Calculated properties

Calculations on zinc cyanamide (No. 166) with evGW0@r²SCAN yield a calculated bandgap of 4.23 eV. As measured, ZnCN2 (I-42d) has a band gap of 4.32 eV (indirect gap). Calculations on Cu2Ag2TiTe4 (No. 5) with optB88-vdW yield a CBM effective mass of 1.23 m0. Calculations on a neutral Sn antisite on the Pt site (Sn_Pt) (site 4 of 4) in Pt9ZnSn2 (No. 123) (24 atoms per supercell, pure elements as reference) with DFT (PBEsol) yield a defect formation enthalpy ΔH_f of -0.24 eV. With DFT (PBEsol), we obtain for FeCo2Ni (No. 160) a lattice parameter a of 2.460 Å and a lattice constant c of 24.25 Å. With PET-OMAD-S (machine-learned potential), we obtain for In4Ga3BSb8 (No. 156) an isotropic aggregate V_S of 1.927 km s⁻¹ and a Debye temperature (elastic) of 206.5 K. With DFT (PBEsol), we obtain for Ni6Zn2C(111) (No. 225) (16.6 Å thick film) a DOS near E_F (about ±0.2 eV) of 0.459 states/eV per atom. With r2SCAN meta-GGA, we obtain for Cr substituting for Zr in reidite (ZrSiO4) (I41/a) (1 in 8) a net spin magnetic moment per cell of 2 μB and a largest single-site spin moment (m_max) of 2.056 μB. Calculations on Ca2In8Sn (No. 65) with DFT (PBEsol) yield a DOS near E_F (about ±0.4 eV) of 0.487 states/eV per atom. With r2SCAN meta-GGA, we obtain for ordered Cs0.25Rb0.25Li0.5Br (No. 44) an isotropic aggregate V_S of 1.477 km s⁻¹ and a Debye temperature (elastic) of 152.9 K. Calculations on a neutral Ta antisite on the Zr site (Ta_Zr) in ZrTa2N4 (No. 63) (42 atoms/cell) with r²SCAN+SOC yield a DOS near E_F (about ±0.4 eV) of 0.297 states/eV per atom. With MS1, we obtain for Sc2HfNbGe2 (P-4m2) a calculated bandgap of 0.00 eV. With DFT (PBEsol), we obtain for a neutral Sr interstitial in Sr5Ag3 (Fmmm) (32-atom cell) a DOS near E_F (about ±0.4 eV) of 0.737 states/eV per atom. With r2SCAN meta-GGA, we obtain for a neutral F-site vacancy (V_F) in NaNiSO4F (No. 15) (32 atoms/cell) (remark: not the ground state) a net spin magnetic moment per cell of 7 μB and a largest single-site spin moment (m_max) of 1.726 μB. Calculations on Fe2Pd3Ni (No. 12) with DFT (PBEsol) yield a net magnetic moment μ of 1.28 μB per atom. Calculations on a Sb dopant on a Te site (Sb_Te) (site 4 of 6) in Cd6HgSeTe6 (No. 160) (1-in-18 replacement) with AM05 (remark: doubtful: it includes the strain energy of another functional's geometry) yield an energy of substitution of 1.08 eV. Calculations on CsRb2MgBr5(100) (No. 71) (5.2 Å thick film) with DFT (PBEsol) yield a surface energy per unit area of 0.14 J m⁻².